Simulation summary

Compound; Symmetry; Theory; Result; measured
WMoS₂Se₂; P6̄m2, #187; GFN1-xTB (tight binding); "single-crystal elastic constant C13 11.97 GPa; single-crystal elastic constant C33 78.22 GPa; single-crystal elastic constant C44 9.30 GPa; Poisson's ratio (Voigt–Reuss–Hill average) 0.267"; -
CdSnSb₂; R3m, #160; PBE; "single-crystal elastic constant C13 19.90 GPa; single-crystal elastic constant C33 55.28 GPa; single-crystal elastic constant C44 11.65 GPa"; -
Pb₂SnTiO₆; P4mm, #99; PBE; "single-crystal elastic constant C13 75.64 GPa; single-crystal elastic constant C33 64.01 GPa; single-crystal elastic constant C44 23.72 GPa; Poisson's ratio (Voigt–Reuss–Hill average) 0.320; longitudinal sound velocity v_l (polycrystalline) 4.020 km s⁻¹; v_t (polycrystal) 2.069 km s⁻¹"; -
CdZn; P-6m2; LDA; "single-crystal elastic constant C13 64.25 GPa; single-crystal elastic constant C33 51.27 GPa; single-crystal elastic constant C44 16.19 GPa; Poisson's ratio (Voigt–Reuss–Hill average) 0.388; longitudinal sound velocity v_l (polycrystalline) 3.098 km s⁻¹; v_t (polycrystal) 1.323 km s⁻¹"; -
CaMg₂Bi₂; P3̄m1, #164; RPBE; "single-crystal elastic constant C13 17.12 GPa; single-crystal elastic constant C33 56.79 GPa; single-crystal elastic constant C44 22.20 GPa; Poisson's ratio (Voigt–Reuss–Hill average) 0.232; longitudinal sound velocity v_l (polycrystalline) 3.435 km s⁻¹; v_t (polycrystal) 2.029 km s⁻¹"; -
calcite-type VBO₃; R3̄c, #167; PBE; "single-crystal elastic constant C13 118.6 GPa; single-crystal elastic constant C33 230.6 GPa; single-crystal elastic constant C44 86.31 GPa; Poisson's ratio (Voigt–Reuss–Hill average) 0.286; longitudinal sound velocity v_l (polycrystalline) 8.840 km s⁻¹; v_t (polycrystal) 4.841 km s⁻¹"; -
GaBN₂; P3m1, #156; PBEsol; "single-crystal elastic constant C13 108.3 GPa; single-crystal elastic constant C33 688.4 GPa; single-crystal elastic constant C44 127.3 GPa; Poisson's ratio (Voigt–Reuss–Hill average) 0.263; empirically estimated Vickers hardness 20.90 GPa; longitudinal sound velocity v_l (polycrystalline) 9.038 km s⁻¹"; -
Ga2TeSe; P-3m1; PBE+D3(BJ); "single-crystal elastic constant C13 10.70 GPa; single-crystal elastic constant C33 37.75 GPa; single-crystal elastic constant C44 10.26 GPa; Poisson's ratio (Voigt–Reuss–Hill average) 0.242"; -
HfTaB2; P4/mmm; r²SCAN; "single-crystal elastic constant C13 84.70 GPa; single-crystal elastic constant C33 492.0 GPa; single-crystal elastic constant C44 107.6 GPa; Poisson's ratio (Voigt–Reuss–Hill average) 0.242; longitudinal sound velocity v_l (polycrystalline) 5.723 km s⁻¹; v_t (polycrystal) 3.338 km s⁻¹"; -
δ′-NbN; P63/mmc; PBEsol; "single-crystal elastic constant C13 182.0 GPa; single-crystal elastic constant C33 660.2 GPa; single-crystal elastic constant C44 212.3 GPa; Poisson's ratio (Voigt–Reuss–Hill average) 0.246; longitudinal sound velocity v_l (polycrystalline) 8.545 km s⁻¹; v_t (polycrystal) 4.960 km s⁻¹"; NbN (hexagonal epsilon-NbN, P63/mmc): Poisson's ratio = 0.272 (ceramic, 300 K, ultrasonic interferometry), longitudinal speed of sound = 8.77 km/s (ceramic, 300 K, ultrasonic interferometry), transverse speed of sound = 4.91 km/s (ceramic, 300 K, ultrasonic interferometry)
TaSF2; P4/mmm; PBEsol; "single-crystal elastic constant C13 21.50 GPa; single-crystal elastic constant C33 387.0 GPa; single-crystal elastic constant C44 28.18 GPa; Poisson's ratio (Voigt–Reuss–Hill average) 0.321; longitudinal sound velocity v_l (polycrystalline) 5.786 km s⁻¹; v_t (polycrystal) 2.969 km s⁻¹"; -
MgZnSn2O6; R3; PBEsol; "single-crystal elastic constant C13 89.57 GPa; single-crystal elastic constant C33 219.0 GPa; single-crystal elastic constant C44 49.36 GPa; Poisson's ratio (Voigt–Reuss–Hill average) 0.320; longitudinal sound velocity v_l (polycrystalline) 6.239 km s⁻¹; v_t (polycrystal) 3.207 km s⁻¹"; -
In₃ScAl₂N₆; P31m, #157; PBE; "single-crystal elastic constant C13 90.12 GPa; single-crystal elastic constant C33 256.4 GPa; single-crystal elastic constant C44 58.46 GPa; Poisson's ratio (Voigt–Reuss–Hill average) 0.307; longitudinal sound velocity v_l (polycrystalline) 6.627 km s⁻¹; v_t (polycrystal) 3.498 km s⁻¹"; -
SnSi2Ge3; I-4m2; r²SCAN; "single-crystal elastic constant C13 46.61 GPa; single-crystal elastic constant C33 126.3 GPa; single-crystal elastic constant C44 61.76 GPa"; -
MgCd2SeTe2; P3m1; PBE; "single-crystal elastic constant C13 25.04 GPa; single-crystal elastic constant C33 63.86 GPa; single-crystal elastic constant C44 11.77 GPa; Poisson's ratio (Voigt–Reuss–Hill average) 0.339; longitudinal sound velocity v_l (polycrystalline) 3.387 km s⁻¹; v_t (polycrystal) 1.670 km s⁻¹"; -
Sc₂Ge₂Se₅; P3̄m1, #164; LDA; "single-crystal elastic constant C13 21.56 GPa; single-crystal elastic constant C33 62.69 GPa; single-crystal elastic constant C44 15.62 GPa"; -
ZrWC2; P-6m2; r²SCAN; "single-crystal elastic constant C13 117.8 GPa; single-crystal elastic constant C33 740.7 GPa; single-crystal elastic constant C44 70.59 GPa; Poisson's ratio (Voigt–Reuss–Hill average) 0.295; longitudinal sound velocity v_l (polycrystalline) 6.524 km s⁻¹; v_t (polycrystal) 3.519 km s⁻¹"; -
HfMoN₂; P6̄m2, #187; PBE; "single-crystal elastic constant C13 206.9 GPa; single-crystal elastic constant C33 446.5 GPa; single-crystal elastic constant C44 105.5 GPa; Poisson's ratio (Voigt–Reuss–Hill average) 0.314; longitudinal sound velocity v_l (polycrystalline) 6.233 km s⁻¹; v_t (polycrystal) 3.245 km s⁻¹"; -
wurtzite AlN; P6₃mc, #186; PBEsol; "single-crystal elastic constant C13 105.9 GPa; single-crystal elastic constant C33 356.5 GPa; single-crystal elastic constant C44 112.0 GPa; Poisson's ratio (Voigt–Reuss–Hill average) 0.251; empirically estimated Vickers hardness 18.16 GPa; longitudinal sound velocity v_l (polycrystalline) 10.54 km s⁻¹"; C13 = 98.9 GPa (single crystal, ultrasonic pulse-echo), C33 = 395 GPa (hexagonal, single crystal, 298 K), C44 = 118 GPa, Poisson's ratio = 0.24 (ceramic, 298 K, hot-pressed), Knoop hardness = 1230 kgf/mm² (100 g load), longitudinal speed of sound = 10.92 km/s (single crystal, average of measured single-crystal elastic constants)
RhCuAl₂; P4/mmm, #123; PBE; "single-crystal elastic constant C13 129.7 GPa; single-crystal elastic constant C33 182.1 GPa; single-crystal elastic constant C44 99.20 GPa; Poisson's ratio (Voigt–Reuss–Hill average) 0.314; longitudinal sound velocity v_l (polycrystalline) 5.876 km s⁻¹; v_t (polycrystal) 3.058 km s⁻¹"; -
Pd₂BiAs; P6̄m2, #187; PBE; "single-crystal elastic constant C13 94.71 GPa; single-crystal elastic constant C33 113.2 GPa; single-crystal elastic constant C44 23.52 GPa; Poisson's ratio (Voigt–Reuss–Hill average) 0.436; longitudinal sound velocity v_l (polycrystalline) 3.460 km s⁻¹; v_t (polycrystal) 1.164 km s⁻¹"; -
LiSbSe₂; R3̄m, #166; PBEsol; "single-crystal elastic constant C13 25.01 GPa; single-crystal elastic constant C33 61.48 GPa; single-crystal elastic constant C44 24.23 GPa; Poisson's ratio (Voigt–Reuss–Hill average) 0.246; longitudinal sound velocity v_l (polycrystalline) 3.842 km s⁻¹; v_t (polycrystal) 2.228 km s⁻¹"; -
ScAlO₃; R3c, #161; PBEsol; "single-crystal elastic constant C13 99.30 GPa; single-crystal elastic constant C33 254.4 GPa; single-crystal elastic constant C44 103.8 GPa; Poisson's ratio (Voigt–Reuss–Hill average) 0.270; longitudinal sound velocity v_l (polycrystalline) 8.948 km s⁻¹; v_t (polycrystal) 5.026 km s⁻¹"; ScAlO3 (perovskite, Pnma): longitudinal speed of sound = 10.08 km/s (isotropic aggregate), transverse speed of sound = 5.72 km/s (isotropic aggregate value)
SrPbO₂; P4/mmm, #123; PBE; "single-crystal elastic constant C13 49.03 GPa; single-crystal elastic constant C33 164.9 GPa; single-crystal elastic constant C44 42.76 GPa; Poisson's ratio (Voigt–Reuss–Hill average) 0.265; longitudinal sound velocity v_l (polycrystalline) 4.496 km s⁻¹; v_t (polycrystal) 2.543 km s⁻¹"; -
Al₂AsSb; P3m1, #156; PBEsol; "single-crystal elastic constant C13 31.15 GPa; single-crystal elastic constant C33 127.7 GPa; single-crystal elastic constant C44 26.59 GPa"; -
CdBe₄Se₅; I4̄m2, #119; PBE; "single-crystal elastic constant C13 48.70 GPa; single-crystal elastic constant C33 115.1 GPa; single-crystal elastic constant C44 44.92 GPa; Poisson's ratio (Voigt–Reuss–Hill average) 0.258; longitudinal sound velocity v_l (polycrystalline) 5.087 km s⁻¹; v_t (polycrystal) 2.903 km s⁻¹"; -
ReSSe; R3m; PBE+D3(BJ); "single-crystal elastic constant C13 38.05 GPa; single-crystal elastic constant C33 63.09 GPa; single-crystal elastic constant C44 10.35 GPa"; -
HgZnSSe; R3m, #160; RPBE; "single-crystal elastic constant C13 37.17 GPa; single-crystal elastic constant C33 93.61 GPa; single-crystal elastic constant C44 16.10 GPa"; -
ScInN₂; P4/mmm, #123; PBEsol; "single-crystal elastic constant C13 127.4 GPa; single-crystal elastic constant C33 308.9 GPa; single-crystal elastic constant C44 130.1 GPa"; -
SnCdSeTe; R3m, #160; LDA; "single-crystal elastic constant C13 46.61 GPa; single-crystal elastic constant C33 75.95 GPa; single-crystal elastic constant C44 27.73 GPa; Poisson's ratio (Voigt–Reuss–Hill average) 0.326; longitudinal sound velocity v_l (polycrystalline) 3.590 km s⁻¹; v_t (polycrystal) 1.823 km s⁻¹"; -
PtSeTe; P3m1, #156; rev-vdW-DF2; "single-crystal elastic constant C13 36.63 GPa; single-crystal elastic constant C33 52.10 GPa; single-crystal elastic constant C44 30.65 GPa; Poisson's ratio (Voigt–Reuss–Hill average) 0.261; longitudinal sound velocity v_l (polycrystalline) 3.304 km s⁻¹; v_t (polycrystal) 1.879 km s⁻¹"; -
HfWN2; P-6m2; vdW-DF-cx; "single-crystal elastic constant C13 209.5 GPa; single-crystal elastic constant C33 460.2 GPa; single-crystal elastic constant C44 163.0 GPa; Poisson's ratio (Voigt–Reuss–Hill average) 0.277; longitudinal sound velocity v_l (polycrystalline) 5.960 km s⁻¹; v_t (polycrystal) 3.312 km s⁻¹"; -